Computed values

crystal & symmetry & system & theory & remark & result & expt. \\
\hline
Co2RuSi6 & Immm & - & DFT-PBE & - & mean atomic volume 13.6 Å³ per atom & - \\
Ga2AlPAs2 & I-4m2 & +3% biaxial strain in the (001) plane, other dimensions held & HSE06@PBE & - & computed bandgap 1.23 eV & - \\
Sc6FeSb2 & P-62m & -2% biaxial strain in the (0001) plane & r2SCAN+rVV10 & - & N(E) within ~0.2 eV of EF 0.864 states/eV per atom & - \\
Bi2FeAlO6 & P4/mmm & - & SevenNet-l3i5 (machine-learned potential) & - & mean atomic volume 11.4 Å³ per atom & - \\
Na2Ba2H3F3 & P-4m2 & - & mBJ & - & computed minimum vertical band gap 5.219 eV & - \\
MgB2ZrO6 & R-3 & -1.5% biaxial strain in the (0001) plane & PET-OMat-S (machine-learned potential) & - & mean atomic volume 10.0 Å³ per atom & - \\
tungsten diselenide (WSe2) & - & sheet & SCAN & - & valence band maximum below the vacuum level 5.30 eV & - \\
BaAg2Se2 & P-3m1 & - & DFT-r2SCAN & - & enthalpy of formation -1.02 eV/atom & - \\
Mg4TeSe3 & R3m & - & MACE-MPA-0 (machine-learned potential) & - & mean atomic volume 28.8 Å³ per atom & - \\
Hf3NbO8 & P-4m2 & - & CHGNet 0.3.0 (machine-learned potential) & without LO-TO splitting & highest phonon wavenumber at q = 0 (without LO–TO splitting) 628 cm-1 & - \\
wurtzite aluminum arsenide & P63mc & - & DFT-HSE06 & - & computed minimum vertical band gap 2.528 eV & AlAs (zincblende, F-43m): smallest direct gap = 2.95 eV (300 K) \\
Mg2HfGeO6 & R3 & - & DFT-PBE & - & mean atomic volume 10.8 Å³ per atom & - \\
trigonal tellurium & - & +1% biaxial strain in the (0001) plane & DFT (LDA) & - & mean atomic volume 31.4 Å³ per atom & unstrained Te (P3121): volume = 33.99 Å³/atom (diffraction) \\
Hf2TiS5Se & - & sheet, on the lattice of Hf2ZrS5Se & DFT-HSE06 & - & computed bandgap 1.43 eV & - \\
SnMgSiGeN4 & Cm & +1% biaxial strain in the (001) plane & DFT (LDA) & doubtful & hole conductivity effective mass (directional harmonic mean) 0.636 mₑ & - \\
GaAl2As3 & Imm2 & -2.4% uniaxial strain along [100] & MACE-MPA-0 (machine-learned potential) & - & mean atomic volume 23.3 Å³ per atom & - \\
thortveitite-type magnesium pyrophosphate & - & - & DFT (LDA) & - & hole conductivity effective mass (directional harmonic mean) 2.121 mₑ & - \\
wurtzite germanium carbide & P63mc & - & GFN1-xTB (tight binding) & - & mean atomic volume 12.4 Å³ per atom & - \\
HfZr2NbO8 & I-42m & - & DFT-PBEsol & - & mass per unit volume 7.393 g cm⁻³; mean distance to the closest neighbouring atom 2.040 Å; cell parameter a 5.048 Å; lattice constant c 10.26 Å; average nearest-neighbor distance at the 4-coordinate Nb site 1.983 Å & - \\
cesium auride (CsAu) & Pm-3m & - & DFT-HSE06 & - & computed bandgap 0.93 eV & optical gap = 2.5 eV (strong excitonic absorption threshold, weaker absorption at lower energies, optical absorption) \\
RbFeTlF6 & Imma & - & DFT-r2SCAN & - & maximum spin magnetic moment on a single atom 4.240 Bohr magnetons & - \\
MgAgCu & Imma & - & DFT-r2SCAN & doubtful: it includes the strain energy of another functional's geometry & enthalpy of formation -0.06 eV/atom & - \\
CdSeMoO6 & - & sheet & DFT-PBEsol & - & valence band maximum below the vacuum level 8.42 eV & - \\
HfZrTi2O8 & P2 & - & DFT-PBE & - & computed bandgap 2.74 eV & - \\